DFT (PBEsol) gives Zr5Zn4Ga [P4/mmm, tetragonal] an a-axis lattice constant of 3.079 angstrom, a c lattice constant of 18.83 angstrom, a crystallographic density D_x of 7.325 g/cm^3, a nearest-neighbor distance averaged over all atoms of 2.873 angstrom and a shortest nearest-neighbor distance of 2.863 angstrom. HSE06 hybrid DFT gives Na3AlAs2 [Ibam, orthorhombic] an a-axis lattice constant of 6.946 angstrom, a b of 13.59 angstrom and a c lattice constant of 6.186 angstrom. As measured, it has a = 6.895, b = 13.604 Å (diffraction, on the paper's own axes). r2SCAN meta-GGA predicts that MgInSiN3 [Cc] has an a-axis lattice constant of 9.888 angstrom, a b of 5.713 angstrom and a c lattice constant of 5.122 angstrom. r2SCAN meta-GGA gives Hf5TaC4N2 [P-3m1] an a-axis lattice constant of 3.238 angstrom and a c lattice constant of 15.81 angstrom. rVV10 gives germanium on the selenium site (Ge_{Se}) in 1T-VSe2 (1 out of 18) an a-axis lattice constant of 3.414 angstrom, a c lattice constant of 6.104 angstrom, a ⟨d_NN⟩ (dopant site, 3-fold coordination) of 2.812 angstrom and a volume change per atom of -1.298 %. r2SCAN meta-GGA predicts that Y substituting for Ca in CaSc2Pt3 [P4/mmm] (1 in 4) has an a-axis lattice constant of 3.307 angstrom, a c lattice constant of 10.30 angstrom, a ⟨d_NN⟩ (dopant site, 14-fold coordination) of 3.193 angstrom and a volume change per atom of 0.005 %. r²SCAN+D3(BJ) predicts that P substituting for S (site 5 of 6) in SnNbVS6 [P3m1] (4.17% P) (remark: doubtful: the cells may differ in a second way, such as a distortion that only some of them made, so their differences needn't come from the stated change) has an a-axis lattice constant of 3.471 angstrom, a c lattice constant of 17.30 angstrom and a volume change per atom of 0.530 %. HSE06 hybrid DFT gives RbKAu2S2 [Amm2, orthorhombic] an a-axis lattice constant of 6.965 angstrom, a b of 6.553 angstrom and a c lattice constant of 8.008 angstrom. r2SCAN meta-GGA predicts that carbon on the phosphorus site (CP) (6-fold site) in TiCo6P4 [P-6m2, hexagonal] (1 out of 12) has an a-axis lattice constant of 6.388 angstrom, a c lattice constant of 3.368 angstrom, a ⟨d_NN⟩ (dopant site, 6-fold coordination) of 2.109 angstrom and a volume change per atom of -1.297 %. r2SCAN meta-GGA gives lead on the magnesium site (PbMg) in MgTi2Sn [P4/mmm, tetragonal] (1 out of 8) an a-axis lattice constant of 4.186 angstrom, a c lattice constant of 4.293 angstrom, a ⟨d_NN⟩ (dopant site, 12-fold coordination) of 3.013 angstrom and a volume change per atom of 0.847 %. r2SCAN meta-GGA predicts that silicon on the aluminum site (SiAl) in ScIn2AlN4 [R3m, rhombohedral] (1 out of 4) has an a-axis lattice constant of 3.157 angstrom, a c lattice constant of 31.18 angstrom, a ⟨d_NN⟩ (dopant site, 6-fold coordination) of 2.051 angstrom and a volume change per atom of -0.064 %. r2SCAN meta-GGA gives bismuth on the vanadium site (Bi_{V}) in A15 V3Au (1 out of 24) an a-axis lattice constant of 4.883 angstrom, a ⟨d_NN⟩ (dopant site, 14-fold coordination) of 2.933 angstrom and a volume change per atom of 2.706 %. r2SCAN meta-GGA predicts that gallium on the indium site (GaIn) (site 2 of 4) in In2AsSb [P1, triclinic] (1 out of 16) has an a-axis lattice constant of 4.453 angstrom, a b of 7.727 angstrom, a c lattice constant of 7.735 angstrom, a ⟨d_NN⟩ (dopant site, 4-fold coordination) of 2.622 angstrom and a volume change per atom of -1.249 %. r2SCAN meta-GGA predicts that oxygen on the carbon site (OC) (next to 4 Hf and 2 Zr) in Hf2Zr3C5 [C2/m, monoclinic] (1 out of 15) has an a-axis lattice constant of 10.98 angstrom, a b of 3.309 angstrom, a c lattice constant of 8.102 angstrom, a ⟨d_NN⟩ (dopant site, 6-fold coordination) of 2.391 angstrom and a volume change per atom of -0.257 %. r2SCAN meta-GGA predicts that Mg2Sc2Co [I4/mmm, tetragonal] has an a-axis lattice constant of 3.214 angstrom, a c lattice constant of 19.60 angstrom, a crystallographic density D_x of 3.240 g/cm^3, a nearest-neighbor distance averaged over all atoms of 2.879 angstrom and a shortest nearest-neighbor distance of 2.725 angstrom. r2SCAN meta-GGA predicts that InCuSb [F-43m, cubic] has an a-axis lattice constant of 6.432 angstrom, a crystallographic density D_x of 7.491 g/cm^3, a nearest-neighbor distance averaged over all atoms of 2.785 angstrom and a mean bond length at the Sb site for 4-fold coordination of 2.785 angstrom. r2SCAN meta-GGA gives HfTaFe4 [F-43m, cubic] an a-axis lattice constant of 6.938 angstrom. r2SCAN meta-GGA predicts that Zn substituting for Nb in Nb3Au [Pm-3n] (1 in 24) has an a-axis lattice constant of 5.209 angstrom, a ⟨d_NN⟩ (dopant site, 14-fold coordination) of 3.018 angstrom and a volume change per atom of -0.466 %. r2SCAN meta-GGA predicts that Ti2IrGe2 [P4/mnc] has an a-axis lattice constant of 6.414 angstrom, a c lattice constant of 7.421 angstrom, a crystallographic density D_x of 9.424 g/cm^3, a nearest-neighbor distance averaged over all atoms of 2.514 angstrom and a shortest nearest-neighbor distance of 2.455 angstrom. r2SCAN meta-GGA gives Cu3PSSe3 [Cm, monoclinic] an a-axis lattice constant of 7.631 angstrom, a b of 7.700 angstrom and a c lattice constant of 6.523 angstrom. r2SCAN meta-GGA predicts that ScB4 [P4/mbm, tetragonal] has an a-axis lattice constant of 6.933 angstrom, a c lattice constant of 3.904 angstrom, a crystallographic density D_x of 3.122 g/cm^3, a nearest-neighbor distance averaged over all atoms of 1.848 angstrom and a shortest nearest-neighbor distance of 1.577 angstrom. HSE06 hybrid DFT gives Pb3SeTe2 [P4/nmm, tetragonal] an a-axis lattice constant of 4.539 angstrom, a c lattice constant of 19.18 angstrom, a crystallographic density D_x of 8.031 g/cm^3, a nearest-neighbor distance averaged over all atoms of 3.134 angstrom and a shortest nearest-neighbor distance of 3.044 angstrom. r2SCAN meta-GGA gives Mg2Rh [I4/mmm] an a-axis lattice constant of 3.177 angstrom, a c lattice constant of 10.01 angstrom, a crystallographic density D_x of 4.984 g/cm^3, a nearest-neighbor distance averaged over all atoms of 2.666 angstrom and a shortest nearest-neighbor distance of 2.666 angstrom. r2SCAN meta-GGA predicts that Ta6CrRu [I4/mmm, tetragonal] has an a-axis lattice constant of 4.492 angstrom and a c lattice constant of 13.16 angstrom. DFT (PBEsol) gives sulfur on the antimony site (SSb) in In7As5Sb2 [C2/m, monoclinic] (1 out of 4) an a-axis lattice constant of 6.984 angstrom, a b of 28.64 angstrom, a c lattice constant of 4.023 angstrom, a ⟨d_NN⟩ (dopant site, 6-fold coordination) of 2.814 angstrom and a volume change per atom of -1.760 %. r2SCAN meta-GGA gives Cd substituting for Si in Ti5Si3 [P63/mcm] (1 in 12) an a-axis lattice constant of 7.483 angstrom, a c lattice constant of 5.150 angstrom, a ⟨d_NN⟩ (dopant site, 11-fold coordination) of 2.798 angstrom and a volume change per atom of 1.784 %. r2SCAN meta-GGA gives P substituting for Se (site 3 of 4) in Cd2HgSe2Te [Cm] (1 in 12) an a-axis lattice constant of 16.46 angstrom, a b of 4.416 angstrom, a c lattice constant of 10.55 angstrom, a ⟨d_NN⟩ (dopant site, 4-fold coordination) of 2.492 angstrom and a volume change per atom of -0.841 %. r2SCAN meta-GGA gives cobalt on the manganese site (CoMn) in MnNi3 [P63/mmc, hexagonal] (1 out of 6) an a-axis lattice constant of 5.015 angstrom, a c lattice constant of 4.079 angstrom, a ⟨d_NN⟩ (dopant site, 12-fold coordination) of 2.485 angstrom and a volume change per atom of -1.302 %. r2SCAN meta-GGA predicts that aluminum on the mercury site (AlHg) (site 2 of 4) in MgCd2Hg4Te7 [P1, triclinic] (1 out of 8) has an a-axis lattice constant of 4.653 angstrom, a b of 10.33 angstrom, a c lattice constant of 11.29 angstrom, a ⟨d_NN⟩ (dopant site, 4-fold coordination) of 2.664 angstrom and a volume change per atom of -0.230 %. r2SCAN meta-GGA gives ScAuO3 [Cmmm] an a-axis lattice constant of 8.070 angstrom, a b of 10.09 angstrom and a c lattice constant of 3.159 angstrom. r2SCAN meta-GGA predicts that tellurium on the sulfur site (TeS) (site 1 of 2) in Zn3S2Se [P63mc, hexagonal] (1 out of 16) has an a-axis lattice constant of 3.892 angstrom, a c lattice constant of 19.18 angstrom, a ⟨d_NN⟩ (dopant site, 4-fold coordination) of 2.560 angstrom and a volume change per atom of 1.687 %. DFT (PBEsol) gives phosphorus on the sulfur site (PS) in Pu2O2S [P-3m1, trigonal] (1 out of 6) an a-axis lattice constant of 3.808 angstrom, a c lattice constant of 6.535 angstrom, a ⟨d_NN⟩ (dopant site, 6-fold coordination) of 2.821 angstrom and a volume change per atom of -0.262 %.